Formula & Symmetry & Case & Theory & Volume per atom [Å³/atom] & lab value \\
\hline
GaAlSb2 & R3m & - & DFT (r2SCAN) & 29.2 & - \\
indium monophosphide (InP) & I4/mcm & - & DFT-PBE & 21.6 & InP (F-43m): volume = 25.27 Å³/atom (diffraction) \\
InGa4As2Sb3 & I-4m2 & (001)-plane biaxial strain: +2.4% & PET-OMAD-S+D3(BJ) (machine-learned potential) & 26.8 & - \\
ZrPI & P3m1 & - & PET-MAD-S 1.6+D3(BJ) (machine-learned potential) & 27.7 & - \\
B2AsSb & P3m1 & (0001)-plane biaxial strain: -1.6% & PET-OMAD-S (machine-learned potential) & 15.3 & - \\
HfZrN2 & P4/mmm & (001)-plane biaxial strain: +1.6% & DFT (r2SCAN) & 12.1 & - \\
BaSrZr2O6 & Amm2 & (010)-plane biaxial strain: +3% & DFT-PBE & 15.5 & - \\
Mn2SeTe & P-6m2 & - & DFT (LDA) & 18.7 & - \\
Zr3TiO8 & Amm2 & -1% [100] uniaxial strain & DFT-PBE & 11.2 & - \\
hexagonal gallium monophosphide & - & - & PET-OMat-S+D3(BJ) (machine-learned potential) & 20.2 & GaP (F-43m): volume = 20.24 Å³/atom (diffraction) \\
GeSi2 & P-3m1 & +2% biaxial strain in the (0001) plane & DFT-PBE & 22.3 & - \\
Sc3AlN4 & R-3m & -2.4% [0001] uniaxial strain & DFT-PBEsol & 10.3 & - \\
Mg6SeTe5 & P-3m1 & - & DFT-PBEsol & 24.8 & - \\
ZrGeSiO6 & P2 & at 5 GPa & DFT (r2SCAN) & 17.3 & - \\
GeSi5N8 & Pm & +1.5% biaxial strain in the (001) plane & GFN1-xTB (tight binding) & 11.8 & - \\
rocksalt indium monoantimonide & Fm-3m & +0.5% [111] uniaxial strain & DFT (r2SCAN) & 28.2 & unstrained InSb (F-43m): volume = 33.85 Å³/atom (diffraction) \\
Ba3ZrTi2O9 & Cmmm & - & rigid-ion Morse (force field) & 13.5 & - \\
In2AlSb3 & P-3m1 & - & DFT-PBEsol & 26.0 & - \\
PbHgSSe & P3m1 & - & DFT-PBE & 33.6 & - \\
PbCdSSe & R3m & -2% [0001] uniaxial strain & MACE-MPA-0 (machine-learned potential) & 25.0 & - \\
In2CO & Imma & - & DFT-PBE & 13.9 & - \\
orthorhombic perovskite rubidium niobate & - & - & rev-vdW-DF2 & 14.0 & volume = 13.63 Å³/atom (300 K, diffraction) \\
HfGe2SiO8 & Pm & - & SevenNet-0 (machine-learned potential) & 10.0 & - \\
Cu2MgSiO4 & P-3m1 & - & DFT-PBE & 11.0 & - \\
YGa2AlN4 & Pm & - & DFT-PBEsol & 12.7 & - \\
ZnCd3Te4 & P-43m & - & PBE+D3(BJ) & 32.9 & - \\
Sn2PtS2Se4 & P3m1 & - & rev-vdW-DF2 & 23.2 & - \\
GeInSbS4 & I-4m2 & - & PET-OMat-S (machine-learned potential) & 22.7 & - \\
AsTaTe4 & Cmmm & at 2 GPa & MACE-MPA-0 (machine-learned potential) & 29.2 & - \\
W2SiGe3 & Cm & - & PET-OMat-S (machine-learned potential) & 18.9 & - \\
Al3P2As & C222 & (001)-plane biaxial strain: +1.6% & GFN1-xTB (tight binding) & 21.7 & - \\
BiSb & Fm-3m & - & PET-OMat-S (machine-learned potential) & 32.8 & - \\